DFT results

DFT-PBEsol run on PtNi₃Ge₄ (P4/mmm) finished: density of electronic states g(E) within roughly 0.2 eV on either side of the Fermi level = 0.534 states/eV per atom
PET-OMAD-S (machine-learned potential) run on luberoite (Pt₅Se₄) finished: cell volume per atom = 18.3 A^3/atom [measured: volume 18.35 Å³/atom (diffraction)]
DFT (r2SCAN) run on Ca₂In₂O₅ (C2/c) finished: min. optical phonon freq. at Γ (imag. as negative) = -173.4 1/cm
PET-OMAD-S (machine-learned potential) run on In5AlN6 (P-4m2) finished: formation energy from the elements = -0.22 eV per atom